Computed values

| Crystal | Symmetry | Case | Functional | Remark | Bulk modulus [GPa] | experimental value |
|---|---|---|---|---|---|---|
| BaCu2Se2 | I4/mmm | - | DFT (PBE) | - | 56 | - |
| MgCoO$_2$ | P3m1 | - | SevenNet-0 (machine-learned potential) | - | 118 | - |
| BiNiO3 | R3c | - | PET-OMAD-S (machine-learned potential) | - | 140 | - |
| Mn4AsP3 | P-6m2 | - | MACE-MPA-0 (machine-learned potential) | doubtful: it relaxed to a cell whose proportions differ from the given one's by over 8% | 71 | - |
| zinc-blende GaP | F$\bar{4}$3m | - | DFT (PBEsol) | - | 85 | bulk modulus 88 GPa (zincblende) |
| willemite-II Si$_3$N$_4$ | I$\bar{4}$3d | - | non-SCC DFTB (tight binding) | - | 346 | Si3N4 (P63/m): bulk modulus 270 GPa (equation of state) |
| TaNiSi | F$\bar{4}$3m | - | DFT (PBE) | - | 187 | - |
| Mg3Zn5Te8 | Pm | - | PET-MAD-S 1.6 (machine-learned potential) | - | 42 | - |
| CsInPb$_2$F$_6$ | R3 | - | SevenNet-0 (machine-learned potential) | - | 17 | - |
| Ca$_2$FeH$_6$ | Fm$\bar{3}$m | lattice fixed to that of Ca$_2$OsH$_6$ | DFT (PBEsol) | - | 43 | - |
| L12 Pd$_3$Fe | - | - | DFT (PBE) | - | 169 | bulk modulus 188 GPa (atomically ordered cubic (Cu3Au type), single crystal, high-pressure single-crystal neutron diffraction) |
| Mn$_3$CoNi$_4$ | Cmmm | - | MEAM (force field) | doubtful: it relaxed to a cell whose proportions differ from the given one's by over 8% | 170 | - |